Simulation summary

r²SCAN gives PtTc3 (space group P63/mmc) a volume of 14.3 Å³/atom.
r²SCAN predicts that AlGa6O28Si8Tc (space group P1) has a volume of 11.0 Å³/atom.
r²SCAN gives Ga2Mg3O18Te4 (space group R32) a volume of 11.1 Å³/atom.
In experiments on NdO9Ta3 (P21/m), the volume is 12.79 Å³/atom (diffraction). r²SCAN gives NdO9Ta3 (space group P21/m) a volume of 12.9 Å³/atom.
HSE06 predicts that Ba4O12TiZr3 (space group I4mm) has a volume of 14.2 Å³/atom.
r2SCAN+rVV10 predicts that InS4Sb (space group P2/m) has a volume of 23.0 Å³/atom.
As measured, BaTiO3 (P63/mmc) has a volume of 13.21 Å³/atom (296 K, diffraction). HSE06 gives hexagonal barium titanate a volume of 13.1 Å³/atom.
When MgMoO4 (C2/m) is measured, the volume is 13.23 Å³/atom (293 K, diffraction). r2SCAN+rVV10 predicts that MgMoO4 (space group R-3) has a volume of 13.5 Å³/atom.
r²SCAN predicts that Bi4Pb3Pd3 (space group Cmcm) has a volume of 26.6 Å³/atom.
r2SCAN+rVV10 predicts that CdGeIn2P4 (space group Pmn21) has a volume of 23.8 Å³/atom.
r²SCAN gives BeS (space group Pc) a volume of 15.3 Å³/atom.
r²SCAN gives W2AlB2 (space group I-4m2) a volume of 11.1 Å³/atom.